Simulation summary

[GGA-PBEsol] NpCo2 (Fd-3m): volume = 12.7 Å³/atom; vs measured: volume = 14.56 Å³/atom (diffraction)
[GGA-PBEsol] GaNi₅P (P4/mmm), -0.8% biaxial strain in the (100) plane: volume = 11.1 Å³/atom
[PBEsol+SOC] AgLaZn₂ (Fm3̄m): volume = 19.9 Å³/atom
[r²SCAN] AsGaIn₄Sb₄ (R3m), +0.5% uniaxial strain along [0001]: volume = 32.9 Å³/atom
[r²SCAN] Pb₃Pt₃STe₅ (Cm): volume = 29.3 Å³/atom
[GGA-PBEsol] Cs2TeCl4Br2 (I4/mmm): volume = 33.1 Å³/atom
[HSE06+D3] C14H24Ge2 (C2/m), at 2 GPa: volume = 8.8 Å³/atom
[MACE-MPA-0 (machine-learned potential)] BiHfLaO₆ (P312): volume = 15.4 Å³/atom
[PET-MAD-S 1.6+D3(BJ) (machine-learned potential)] Hf₂S₆Se₄Sn₃ (P3m1), at 2 GPa: volume = 22.6 Å³/atom
[HSE06] O₃PbRh (P6₃/mmc): volume = 13.3 Å³/atom
[GGA-PBEsol] C₆HfZr₅ (C2/m), +2.25% biaxial strain in the (100) plane: volume = 13.0 Å³/atom
[r²SCAN+rVV10] Cr₂MoSe₄Te₂ (P3m1), at 3 GPa (remark: not the ground state; doubtful): volume = 20.4 Å³/atom
[r²SCAN] MoZn₅ (P6̄2m): volume = 14.2 Å³/atom
[r²SCAN] AuBiCa (P6₃/mmc), at 4 GPa: volume = 25.3 Å³/atom; vs measured: AuBiCa (F-43m) at ambient pressure: volume = 26.80 Å³/atom (diffraction)
[HSE12s] Cd₃Rh₂ (P3̄m1): volume = 19.0 Å³/atom
[PET-OMat-S (machine-learned potential)] GeSi₂Sn₃ (C222): volume = 28.7 Å³/atom
[GGA-PBEsol] D022 zirconium trialuminide: volume = 17.3 Å³/atom
[r²SCAN+rVV10] HfSSe (P63mc): volume = 24.0 Å³/atom
[r²SCAN] RhV (Cmmm): volume = 13.4 Å³/atom; vs measured: RhV (P4/mmm): volume = 13.58 Å³/atom (diffraction)
[LDA] Y4SnGeSe2 (P2/m): volume = 24.2 Å³/atom
[GGA-PBEsol] AgCS3 (R-3c): volume = 18.3 Å³/atom
[HSE12s] Zn3WN4 (I-42m): volume = 12.2 Å³/atom
[GGA-PBEsol] Co₅Ta (Cmmm), spins ferromagnetic: volume = 11.2 Å³/atom
[rev-vdW-DF2] HfSe₂SnTe₂ (Pm), -3% biaxial strain in the (001) plane: volume = 28.2 Å³/atom